Computed values

When unstrained GeSe (Pnma) is measured, the density is 5.6 g/cm³.
Q: What does r²SCAN give for GeSe in P63/mmc (+1.2% biaxial strain in the (10-10) plane)?
A: The c is 7.136 Å, the calculated density is 5.502 g/cc, the average nearest-neighbor distance is 2.831 Å, the minimum first-shell distance around Se is 2.831 Å, the first-shell Se bond distance (max.) is 2.859 Å and the relative change in the (10-10) interplanar spacing is -1.207 %.

Task: estimate the GGA-PBEsol result for MgNdOP in R-3m, rhombohedral (biaxial ε∥ = +0.8%, (11-20) plane).
Answer: c 31.16 Å, calculated density 4.851 g/cc, average nearest-neighbor distance 2.389 Å, minimum first-shell distance around Mg 2.477 Å, first-shell Mg bond distance (max.) 3.005 Å and relative change in the (11-20) interplanar spacing -0.648 %

Experiment gives unstrained Ag (4H, P63/mmc) c = 10.11 Å.
Task: estimate the r²SCAN result for 4H-silver (uniaxial strain ε = -2% along [0001]) (remark: doubtful: the k-mesh, or the interpolation on it, may be too coarse).
Answer: c 9.381 Å, average nearest-neighbor distance 2.885 Å, minimum first-shell distance around Ag 2.885 Å and first-shell Ag bond distance (max.) 2.911 Å

Q: What does r²SCAN give for Ge2NiY6 in P-62m, hexagonal (biaxial ε∥ = +2%, (10-10) plane)?
A: The c is 4.315 Å, the calculated density is 5.327 g/cc, the average nearest-neighbor distance is 3.000 Å, the minimum first-shell distance around Y is 2.921 Å, the first-shell Y bond distance (max.) is 3.552 Å and the relative change in the (10-10) interplanar spacing is -2.246 %.

Task: estimate the r²SCAN result for Cu4MgMnZn2 in P4/mmm, tetragonal (biaxial ε∥ = -3%, (100) plane).
Answer: c 5.895 Å, calculated density 7.603 g/cc, average nearest-neighbor distance 2.491 Å, minimum first-shell distance around Mn 2.490 Å and first-shell Mn bond distance (max.) 2.557 Å

Q: What does r²SCAN give for Ti5Ru3 in P4/mmm (+0.8% biaxial strain in the (100) plane)?
A: The c is 12.77 Å, the calculated density is 7.447 g/cc, the average nearest-neighbor distance is 2.652 Å, the minimum first-shell distance around Ru is 2.647 Å, the first-shell Ru bond distance (max.) is 2.670 Å and the relative change in the (100) interplanar spacing is -0.401 %.

Task: estimate the r2SCAN+D3(BJ) result for Hf3S2Se4TaTe2 in P3m1, trigonal (remark: doubtful).
Answer: c 52.57 Å

In experiments on unstrained F6NaRh (R-3), a = 5.24, c = 14.62 Å (powder XRD).
Task: estimate the r²SCAN result for F6NaRh in R-3, rhombohedral (biaxial ε∥ = -0.5%, (0001) plane).
Answer: c 14.73 Å, average nearest-neighbor distance 1.921 Å, minimum first-shell distance around Na 2.264 Å, first-shell Na bond distance (max.) 2.264 Å and relative change in the (0001) interplanar spacing 0.470 %

Experimentally, unstrained WIr3 (P63/mmc) has a = 5.496, c = 4.39 Å (diffraction).
Task: estimate the r²SCAN result for D019 WIr3 in P63/mmc (-1.6% biaxial strain in the (11-20) plane).
Answer: c 4.334 Å, calculated density 22.18 g/cc, average nearest-neighbor distance 2.680 Å, minimum first-shell distance around W 2.681 Å, first-shell W bond distance (max.) 2.793 Å and relative change in the (11-20) interplanar spacing 1.198 %

As measured, unstrained TaSe2 (3R, R-3m) has a = 3.428, c = 19.1 Å (phase reported at Ta excess x 0.03-0.25). As measured, unstrained TaSe2 (CdCl2 type, R-3m) has a density of 8.593 g/cm³ (powder, X-ray density).
Task: estimate the r2SCAN+D3(BJ) result for tantalum diselenide in R-3m, rhombohedral (uniaxial strain ε = +0.8% along [1-100]).
Answer: c 19.19 Å, calculated density 8.324 g/cc, average nearest-neighbor distance 2.592 Å, minimum first-shell distance around Ta 2.592 Å, first-shell Ta bond distance (max.) 2.596 Å and mean transverse strain ε_trans -0.133 %

Measurements on unstrained AsBeNa (Ni2In type, P63/mmc) find a = 3.82, c = 8.948 Å (X-ray diffraction) and a density of 3.16 g/cm³ (directly measured density).
Task: estimate the r²SCAN result for AsBeNa in P63/mmc, hexagonal (biaxial ε∥ = +2%, (10-10) plane).
Answer: c 9.066 Å, calculated density 3.064 g/cc, average nearest-neighbor distance 2.514 Å, minimum first-shell distance around As 2.200 Å, first-shell As bond distance (max.) 2.228 Å and relative change in the (10-10) interplanar spacing -0.514 %

Task: estimate the GGA-PBEsol result for GeO4Si in P-421m, tetragonal (biaxial ε∥ = +0.8%, (100) plane).
Answer: c 5.625 Å, calculated density 5.247 g/cc, average nearest-neighbor distance 1.803 Å, minimum first-shell distance around O 1.786 Å, first-shell O bond distance (max.) 1.892 Å and relative change in the (100) interplanar spacing -0.794 %

As measured, unstrained NaTbSe2 (α-NaFeO2 type, R-3m) has a = 4.142, c = 20.8 Å (hexagonal axes).
Q: What does GGA-PBEsol give for NaTbSe2 in R-3m (-3% biaxial strain in the (11-20) plane)?
A: The c is 20.01 Å, the calculated density is 5.854 g/cc, the average nearest-neighbor distance is 2.825 Å, the minimum first-shell distance around Se is 2.806 Å, the first-shell Se bond distance (max.) is 2.976 Å and the relative change in the (11-20) interplanar spacing is 1.749 %.

Experimentally, unstrained UMo6S8 (rhombohedral, R-3) has a = 9.05, c = 11.32 Å (hexagonal axes).
Task: estimate the GGA-PBEsol result for UMo6S8 in R-3 (+2% biaxial strain in the (10-10) plane).
Answer: c 11.55 Å, calculated density 6.754 g/cc, average nearest-neighbor distance 2.434 Å, minimum first-shell distance around U 2.799 Å, first-shell U bond distance (max.) 2.954 Å and relative change in the (10-10) interplanar spacing -1.700 %

Task: estimate the GGA-PBEsol result for As7In8Sb in R3, rhombohedral (uniaxial strain ε = -3% along [11-20]).
Answer: c 13.06 Å, calculated density 6.256 g/cc, average nearest-neighbor distance 2.640 Å, minimum first-shell distance around In 2.625 Å, first-shell In bond distance (max.) 2.836 Å and mean transverse strain ε_trans 0.918 %

Task: estimate the r²SCAN result for AgIr2Zn5 in I4/mmm, tetragonal (uniaxial strain ε = +1% along [100]).
Answer: c 7.349 Å, calculated density 12.06 g/cc, average nearest-neighbor distance 2.686 Å, minimum first-shell distance around Ir 2.686 Å, first-shell Ir bond distance (max.) 2.783 Å and mean transverse strain ε_trans -0.348 %

In experiments on unstrained Se (hexagonal-rhombohedral, gray, P3121), the density is 4.8 g/cm³. In experiments on unstrained Se (trigonal (A8), P3121), a = 4.364, c = 4.959 Å.
Q: What does r2SCAN+D3(BJ) give for trigonal selenium (uniaxial strain ε = +1.5% along [11-20])?
A: The c is 5.012 Å, the calculated density is 4.825 g/cc, the average nearest-neighbor distance is 2.382 Å, the minimum first-shell distance around Se is 2.382 Å, the first-shell Se bond distance (max.) is 2.383 Å and the mean transverse strain ε_trans is -0.450 %.

Measurements on unstrained NpOSe (P4/nmm) find a = 3.873, c = 6.924 Å (100 K, diffraction).
Task: estimate the GGA-PBEsol result for NpOSe in P4/nmm, tetragonal (uniaxial strain ε = +1.6% along [100]).
Answer: c 6.823 Å, calculated density 10.97 g/cc, average nearest-neighbor distance 2.518 Å, minimum first-shell distance around Se 3.008 Å, first-shell Se bond distance (max.) 3.230 Å and mean transverse strain ε_trans -0.482 %

Q: What does r²SCAN give for Fe2NiSe4 in C2/m, monoclinic (biaxial ε∥ = -2.25%, (001) plane) (remark: doubtful)?
A: The c is 6.266 Å, the calculated density is 6.720 g/cc, the average nearest-neighbor distance is 2.444 Å, the minimum first-shell distance around Fe is 2.420 Å and the first-shell Fe bond distance (max.) is 3.027 Å.

Q: What does r²SCAN give for La2MgO6Ta in R-3, rhombohedral (biaxial ε∥ = -1%, (11-20) plane)?
A: The c is 13.12 Å, the calculated density is 7.673 g/cc, the average nearest-neighbor distance is 2.104 Å, the minimum first-shell distance around La is 2.414 Å, the first-shell La bond distance (max.) is 2.430 Å and the relative change in the (11-20) interplanar spacing is 0.774 %.

Experiment gives unstrained MgGeN2 (Pna21) a density of 4.41 g/cm³ (X-ray density, X-ray powder diffraction).
Task: estimate the HSE result for MgGeN2 in R-3m (-0.5% uniaxial strain along [1-100]).
Answer: c 14.86 Å, calculated density 5.578 g/cc, average nearest-neighbor distance 2.058 Å, minimum first-shell distance around Ge 2.016 Å, first-shell Ge bond distance (max.) 2.028 Å and mean transverse strain ε_trans 0.095 %

Q: What does HSE give for GaNaS2 in I-42d, tetragonal (remark: doubtful: two programs disagree under PBEsol)?
A: The c is 9.335 Å.

Task: estimate the r²SCAN result for In3Al2P5 in R3m (-3% biaxial strain in the (11-20) plane).
Answer: c 48.26 Å, calculated density 4.057 g/cc, average nearest-neighbor distance 2.407 Å, minimum first-shell distance around P 2.315 Å, first-shell P bond distance (max.) 2.517 Å and relative change in the (11-20) interplanar spacing 2.230 %

Task: estimate the HSE result for In3Ga4P4As3 in R3m (-3% biaxial strain in the (0001) plane) (remark: doubtful: the cell may not be fully relaxed).
Answer: c 70.97 Å, minimum first-shell distance around Ga 2.361 Å, first-shell Ga bond distance (max.) 2.459 Å and relative change in the (0001) interplanar spacing 1.571 %

Task: estimate the r²SCAN result for Co4Ni4Pt in I4/mmm, tetragonal (uniaxial strain ε = -1.2% along [100]).
Answer: c 3.595 Å, calculated density 11.02 g/cc, average nearest-neighbor distance 2.413 Å, minimum first-shell distance around Ni 2.437 Å, first-shell Ni bond distance (max.) 2.592 Å and mean transverse strain ε_trans 0.351 %

Task: estimate the HSE result for AsGa5Sb4 in I-4, tetragonal (biaxial ε∥ = +0.75%, (110) plane).
Answer: c 6.088 Å, calculated density 5.429 g/cc, average nearest-neighbor distance 2.572 Å, minimum first-shell distance around Ga 2.490 Å, first-shell Ga bond distance (max.) 2.672 Å and relative change in the (110) interplanar spacing -0.470 %

Task: estimate the r2SCAN+D3(BJ) result for Ta2W2S7Te in P3m1 (remark: doubtful).
Answer: c 25.25 Å

Task: estimate the r²SCAN result for Pt3Te2 in R32 (+1.5% biaxial strain in the (11-20) plane).
Answer: c 8.199 Å, calculated density 12.93 g/cc, average nearest-neighbor distance 2.652 Å, minimum first-shell distance around Te 2.651 Å, first-shell Te bond distance (max.) 2.739 Å and relative change in the (11-20) interplanar spacing -1.489 %

Q: What does r²SCAN give for GaNi5P in P4/mmm, tetragonal (biaxial ε∥ = -0.8%, (100) plane)?
A: The c is 6.110 Å, the calculated density is 8.379 g/cc, the average nearest-neighbor distance is 2.290 Å, the minimum first-shell distance around P is 2.198 Å, the first-shell P bond distance (max.) is 2.218 Å and the relative change in the (100) interplanar spacing is 0.777 %.

Q: What does r²SCAN give for Sc4Ag2MgAl in R-3m (+2.25% uniaxial strain along [11-20])?
A: The c is 23.96 Å, the calculated density is 4.439 g/cc, the average nearest-neighbor distance is 2.927 Å, the minimum first-shell distance around Ag is 2.903 Å, the first-shell Ag bond distance (max.) is 3.595 Å and the mean transverse strain ε_trans is -0.631 %.

Task: estimate the GGA-PBEsol result for InMnNZn2 in P4/mmm, tetragonal (remark: doubtful).
Answer: c 3.964 Å

Measurements on unstrained Gd2CuO4 (tetragonal, I4/mmm) find a = 3.89, c = 11.85 Å.
Q: What does GGA-PBEsol give for gadolinium cuprate in I4/mmm, tetragonal (uniaxial strain ε = -0.8% along [100])?
A: The c is 11.79 Å, the calculated density is 8.393 g/cc, the average nearest-neighbor distance is 2.112 Å, the minimum first-shell distance around Cu is 1.914 Å, the first-shell Cu bond distance (max.) is 1.937 Å and the mean transverse strain ε_trans is 0.264 %.